Compound & Symmetry & Case & Functional & Remark & V/N [A^3/atom] & experimental value \\
\hline
FeCo4Cu8 & No. 12 & at 8 gigapascals & DFT (PBEsol) & - & 10.6 & - \\
UPS & P4/nmm & - & SevenNet-l3i5 (machine-learned potential) & - & 18.8 & volume 19.34 Å³/atom (diffraction) \\
SnPt2SSe5 & No. 156 & (0001)-plane biaxial strain: -1.2% & rev-vdW-DF2 & - & 21.9 & - \\
ScVO3 & Pnma & +1% uniaxial strain along [010] & DFT (PBEsol) & - & 10.0 & - \\
Cs2ScAgF6 & Fm-3m & - & DFT (r2SCAN) & - & 18.1 & - \\
MoFeGa & No. 44 & ↑↑↓ & DFT (r2SCAN) & doubtful: it relaxed to a cell whose proportions differ from the given one's by over 8% & 13.7 & - \\
Zr2VCo2Cu & No. 2 & - & DFT (r2SCAN) & - & 14.5 & - \\
Pd4Ni & No. 166 & spins antiparallel between neighbouring (0001) planes & DFT (r2SCAN) & - & 14.3 & - \\